Simulation summary

CdO(110) surface in F4̄3m, No. 216, 7.2 Å film / DFT (LDA) / electron affinity: 5.55 eV
TiMo(100) surface in Cmmm, No. 65, 9.5 Å film / DFT (r2SCAN) / work function: 3.65 eV
TaW3Si8 in Fmmm, neutral W vacancy (site 1 of 2), 24-atom cell, from the pure elements / PET-OMAD-S (machine-learned potential) / formation energy: 4.21 eV
sylvite (KCl), substitutional Te on the Cl site (TeCl), 1 in 16 / DFT-PBEsol / net spin moment of the cell: 1 μB
ordered Ge₀.₅Si₀.₅O₂(100) surface in Cmmm, No. 65, 15.3 Å film / DFT (r2SCAN) / computed smallest direct gap: 3.665 eV
WMoN2 in P63/mmc, Cl substituting for N, 1 in 16 / DFT (r2SCAN) / density of states within about 0.4 eV of the Fermi level: 0.440 states/eV per atom
LaAgHf2O6 in Pmn21, Cl substituting for O (site 3 of 4), 1 in 24 / DFT-PBE / lattice constant a: 8.419 Å / lattice constant b: 5.892 Å / lattice constant c: 5.674 Å / mean distance from the doped site to its 2 nearest neighbours: 2.564 Å / change in volume per atom: 3.258 %
Al₂NP(112̄0) surface in P3m1, No. 156, 7.0 Å film / PET-OMat-S (machine-learned potential) / surface energy: 0.38 J/m2
ZnSnO₃ in R3c, No. 161, substitutional In on the Sn site (InSn), 1 in 8 / DFT-PBE / substitution energy: 1.94 eV
zinc-blende GaSb, neutral Sb-on-Ga antisite (SbGa), 32-atom cell, Ga-rich / PW91 (remark: doubtful: it includes the strain energy of another functional's geometry) / formation energy: 2.16 eV
r-BN in R3m / DFT (LDA) / volume: 8.5 Å³/atom [experimental value: BN (F-43m): volume = 5.91 Å³/atom (diffraction)]
HfSnS4 in C2/m, sheet, 1 layer / PBE+D3(BJ) / computed band gap: 0.33 eV
B2 TiZn(110) surface, 11.0 Å film / DFT-PBEsol / surface energy: 2.13 J/m2
PdRu₃(111) surface in Pm3̄m, No. 221, 13.1 Å film / MACE-MPA-0 (machine-learned potential) / surface energy: 1.92 J/m2
C54 TiSi2 in Fddd, (100) surface, 4.8 Å film / DFT (r2SCAN) (remark: doubtful: it includes the strain energy of another functional's geometry) / surface energy: 2.00 J/m2
WMoSe4 in Cm, sheet, 2 layers / PBE+D3(BJ) / cleavage energy: 0.59 J/m2
PbSnSSe(112̄0) surface in R3m, No. 160, 8.4 Å film / DFT-PBEsol / computed smallest direct gap: 1.008 eV
ordered In₀.₅Ga₀.₅As(112̄0) surface in P3m1, No. 156, 6.2 Å film / r2SCAN0 / ionization potential: 6.15 eV
Ge2Si in P21/m, P substituting for Si, 1 in 8 / DFT (r2SCAN) (remark: doubtful: it includes the strain energy of another functional's geometry) / substitution energy: 0.37 eV
VMo₃Te₈ in Pm, No. 6, substitutional Br on the Te site (Br_Te) (site 4 of 8), 1 in 16 / rVV10 / density of states within about 0.4 eV of the Fermi level: 0.427 states/eV per atom
LiMnAs in P4/nmm, No. 129, neutral Li-on-As antisite (LiAs), 24-atom cell / DFT-PBEsol / mean outward shift of the defect site's first shell of neighbours: 0.087 Å / largest shift of a host atom: 0.239 Å
Ga2AlN3 in P3m1, neutral N vacancy (site 4 of 6), 48-atom cell / DFT-PBEsol / mean outward shift of the defect site's first shell of neighbours: -0.025 Å / largest shift of a host atom: 0.088 Å
Sc2Ni2Sn in P4/mbm, (100) surface, 7.1 Å film / DFT (r2SCAN) / work function: 3.44 eV
Ga₅AlP₃As₃ in P1, No. 1, neutral As-on-P antisite (AsP) (site 1 of 3), 36-atom cell, from the pure elements / DFT-PBE (remark: doubtful: it includes the strain energy of another functional's geometry) / formation energy: 0.35 eV
ordered Ta₀.₂₅Nb₀.₇₅P in C2, No. 5 / DFT (r2SCAN) / formation energy: -1.08 eV/atom
GeAsSe in Pnna, sheet, 3 layers / HSE06@PBE / computed band gap: 2.28 eV
rhombohedral KNbO₃ / DFT-PBEsol / lattice constant a: 5.655 Å / lattice constant c: 6.944 Å
ZrSiC₂(112̄0) surface in R3m, No. 160, 8.2 Å film / DFT (r2SCAN) / computed smallest direct gap: 1.022 eV
Fe₃CoPtNi(010) surface in Amm2, No. 38, 3.7 Å film / EAM (force field) / surface energy: 2.21 J/m2
Ti₂Ru₃RhAl₂ in P4/mmm, No. 123, substitutional Au on the Rh site (AuRh), 1 in 4 / DFT-PBEsol / density of states within about 0.4 eV of the Fermi level: 0.475 states/eV per atom
3C-Ag(111) surface, 18.7 Å film / SCC-DFTB (tight binding) / density of states within about 0.2 eV of the Fermi level: 0.333 states/eV per atom
galena (PbS) in Fm3̄m, No. 225, (001) facet, 14.8 Å film / WC (remark: doubtful: it includes the strain energy of another functional's geometry) / surface energy: 0.26 J/m2